Calculated properties

DFT (r2SCAN) gives OsSi2 [#64] (temperature: 300) a lattice thermal conductivity κ_L in the c direction at room temperature from the phonon BTE with the r2SCAN functional of 19.38 W m⁻¹ K⁻¹.
r²SCAN, for the best-conducting or the mean polarisation gives Hf2MgS4 [#227] a ħω_p of the lowest plasmon (most conductive polarisation or polarisation average) of 1.81 eV.
r²SCAN+rVV10 gives S4SnSr3 [#160] a bulk modulus of 48 GPa.
phonons alone in r²SCAN, at 300 K predicts that Sc3Al4Se [P4/mmm] (spin-orbit: if heavy) has a phonon-limited electrical resistivity at room temperature (r2SCAN, including any spin-orbit correction) of 21.14 micro-ohm cm and an electron mean free path λ at room temperature (r2SCAN, with any SOC correction) of 10.7 nm.
DFT (r2SCAN) gives a (010) slab of Mg5YZr4 [#65] a surface formation energy of 0.87 J m⁻².
hybrid DFT (HSE06) predicts that Li3O12W2Y3 [#230] has a V/N of 11.3 Å^3/atom.
r²SCAN+rVV10 predicts that a (113) slab of Mg5Pd5Sb [#25] has a surface formation energy of 1.18 J m⁻².
r²SCAN+D4 predicts that O4SeTe [#84] has a V/N of 15.2 Å^3/atom. As measured, O4SeTe (P1) has a volume of 15.14 Å³/atom (diffraction).
DFT (r2SCAN) predicts that WC-type HfS [#187] has a formation energy per atom of -1.71 eV/atom.
DFT (r2SCAN) gives InTe6Y3 [#36] a V/N of 33.6 Å^3/atom.
DFT-PBEsol gives Sc3TiN3 [Cm] a formation energy per atom of -1.79 eV/atom.
r²SCAN+U predicts that Cu3K2O12Se4 [#12] has a V/N of 14.2 Å^3/atom.
DFT (r2SCAN) predicts that Al5HS8 [#1] has a magnetic moment of 0.00 μB per atom.
DFT (r2SCAN) predicts that As3Li3Mg2Zn [#119] has a formation energy per atom of -0.80 eV/atom.
DFT (r2SCAN) gives Be2Ni4Si [#139] a formation energy per atom of -0.36 eV/atom.
r²SCAN+rVV10 gives a (100) slab of LaSbTe3 [#62] a surface formation energy of 0.39 J m⁻².